r2SCAN gives SrSnF6 in P312 (+5.4% shear strain between [11-20] and [1-100]) a theoretical band gap of 6.56 eV.
HSE12s predicts that silver metaborate in #122 has a theoretical band gap of 3.22 eV.
HSE12s gives Ge2Si in #119 a theoretical band gap of 1.01 eV.
r²SCAN+D3(BJ)-ATM predicts that MgLa2O4 in Imma (on the lattice of MgY2O4) has a theoretical band gap of 2.70 eV.
B1WC gives Ba3O2Te in P-3m1 a theoretical band gap of 1.36 eV.
DD-PBE0 predicts that tetragonal PbTiO3 in P4mm has a theoretical band gap of 2.86 eV.
HSE06 predicts that strontium zirconium oxide in #167 (remark: doubtful) has a theoretical band gap of 5.28 eV.
HSE06 predicts that LaAgZn2 in R3m has a theoretical band gap of 0.00 eV.
DD-RSH-CAM predicts that CaPbTi2O6 in Pmm2 has a theoretical band gap of 5.03 eV.
vdW-DF2 gives ordered In0.5Ga0.5N in #160 a theoretical band gap of 0.30 eV. In experiments on In0.5Ga0.5N (alloy, wurtzite, P63mc), the band gap is 1.75 eV (film, 295 K, optical absorption).
HLE16 gives InBr2Cl in C2 a theoretical band gap of 3.41 eV.
HSE06 gives CsBrF in #139 a theoretical band gap of 4.03 eV.
r²SCAN0 predicts that Zr2S3Se in Pm has a theoretical band gap of 2.34 eV.
LDA gives ordered PbSnSeTe0.5S0.5 in #8 (uniaxial [010] strain of -0.8%) a theoretical band gap of 0.16 eV.
r²SCAN0+SOC gives Li2CdSiSeTe3 in #8 a theoretical band gap of 2.82 eV.
HSE06 gives LaSi2NbO8 in #119 (keeping the YSi2NbO8 lattice) a theoretical band gap of 3.87 eV.